DFT results

At the DFT (PBE) level, ordered Hf₀.₅Ti₀.₅Ge (Cmmm) (using the HfTiSi₂ cell parameters) shows a mean distance to the closest neighbouring atom of 2.645 angstrom and an average distance from the Ge site to its 12 nearest neighbors of 2.858 angstrom. At the DFT (PBEsol) level, Ga3PAsSb (P3m1) shows a VRH shear modulus G of 37.17 GPa, a Young's modulus E in the Hill approximation of 93.68 GPa, an elastic constant C11 of 117.9 GPa, an elastic constant C12 of 43.26 GPa, an elastic constant C13 of 32.18 GPa and an elastic constant C33 of 135.2 GPa. At the DFT (PBEsol) level, 2H-AlAuO₂ (P6₃/mmc) (biaxial ε∥ = -0.5%, (0001) plane) shows a calculated Eg^dir of 1.741 eV. When GaSe (P-6m2) is measured, the smallest direct gap is 2.02 eV (2H epsilon layered hexagonal, 300 K, optical absorption). According to GW (G₀W₀@PBE), GaSe (P-6m2) has a calculated Eg^dir of 1.665 eV.